GaSBr, sheet, -0.5% biaxial strain in its plane
functional: DFT-PBEsol
average nearest-neighbor distance: 2.441 angstrom
out-of-plane distance between the outermost atoms: 5.577 angstrom
shortest Ga–neighbor distance in the first coordination shell: 2.392 angstrom
d_max from Ga to its first coordination shell: 2.538 angstrom

Sn2PbSi5 (space group Pm)
functional: DFT (LDA)
density of states within about 0.2 eV of the Fermi energy: 0.040 states/eV per atom

LiInSn2O6 (space group Pmm2), -1.5% biaxial strain in the (001) plane, other dimensions held
functional: DFT-PBEsol
average nearest-neighbor distance: 1.987 angstrom
shortest O–neighbor distance in the first coordination shell: 1.901 angstrom
d_max from O to its first coordination shell: 2.277 angstrom

Cs2TlMnCl6 (space group Fm-3m)
functional: revPBE
remark: doubtful: it includes the strain energy of another functional's geometry
formation energy per atom: -1.38 eV/atom

PbCaO2 (space group Pmma)
functional: PBE+D3
remark: doubtful: it includes the strain energy of another functional's geometry
formation energy per atom: -2.05 eV/atom

Ga5AlN6 (space group R3)
functional: DFT-PBEsol
me*: 0.20 m0

tetragonal lead titanate (space group P4mm), -1% biaxial strain in the (001) plane
functional: DFT-PBEsol
volume: 12.8 Å³ per atom
measured: unstrained PbTiO3 (P4mm): volume = 12.66 Å³/atom (90 K, diffraction)

SnZnO2 (space group P-4m2)
functional: DFT (LDA)
mass per unit volume: 6.352 g cm⁻³
average nearest-neighbor distance: 2.068 angstrom
lattice constant a: 3.256 angstrom
c lattice constant: 10.66 angstrom
average distance from the Sn site to its 4 nearest neighbors: 2.282 angstrom

bromargyrite (silver bromide), -1% biaxial strain in the (111) plane
functional: GFN1-xTB (tight binding)
calculated direct gap Eg,dir: 3.074 eV
measured: unstrained AgBr (phase not stated): smallest direct gap = 4.44 eV (4.2 K, exciton peak plus binding energy, optical absorption)

Zr3HfO8 (space group P-4m2)
functional: DFT-PBE
calculated bandgap: 4.15 eV

manganese antimonide (MnSb) (space group P63/mmc)
functional: DFT-PBE
net magnetization: 1.45 μB per atom
measured: saturation moment per atom = 1.76 μB (0 K)

HoMnBO4 (space group Pmc21)
functional: PBE+U
lattice constant a: 3.514 angstrom
b: 9.800 angstrom
c lattice constant: 9.961 angstrom

Cd2Hg2S3Se (space group Cm)
functional: DFT-PBEsol
formation energy per atom: -0.39 eV/atom

IrPt3Si4 (space group Pm), +1.2% biaxial strain in the (010) plane
functional: PET-MAD-S 1.6 (machine-learned potential)
E_strain: 3.778 meV atom⁻¹
half-trace of the in-plane stress tensor (compression negative): 3.276 GPa

Li2MgCr3O8 (space group R-3m)
functional: PBE+U
formation energy per atom: -2.30 eV/atom

rock-salt zirconium carbide (space group Fm-3m)
functional: DFT-PBE
density of states within about 0.2 eV of the Fermi energy: 0.154 states/eV per atom
Fermi velocity averaged over the Fermi surface: 5.604 10⁵ m/s

Sr2CoSe3O9 (space group P-1)
functional: PBE+U
lattice constant a: 7.483 angstrom
b: 7.778 angstrom
c lattice constant: 8.862 angstrom
measured: a = 7.326, b = 7.605, c = 8.734 Å (single crystal, single-crystal X-ray diffraction, on the paper's own axes)

In3Al3AsSb5 (space group Pmm2)
functional: DFT (LDA)
calculated direct gap Eg,dir: 0.235 eV

Al4TeSeS2 (space group P3m1), at 3 GPa
functional: r2SCAN+D3(BJ)
me*: 0.65 m0

cristobalite-like boron phosphate, +0.5% uniaxial strain along [100]
functional: HSE06@PBE
calculated bandgap: 9.55 eV

silicon-III
functional: MACE-MPA-0 (machine-learned potential)
K0: 67 GPa
measured: bulk modulus = 117 GPa (Si-III (bc8), pressure derivative fixed at 5, compression)

TiNbN2 (space group Imma)
functional: MACE-MPA-0 (machine-learned potential)
K0: 283 GPa

K4ZnBiAs (space group R3m), -0.5% biaxial strain in the (10-10) plane
functional: PET-OMAD-S (machine-learned potential)
frequency of the lowest Γ-point optical mode (negative values denote imaginary frequencies): 17.85 cm⁻¹

normal spinel magnesium orthotitanate
functional: DFT-HSE06
calculated bandgap: 6.34 eV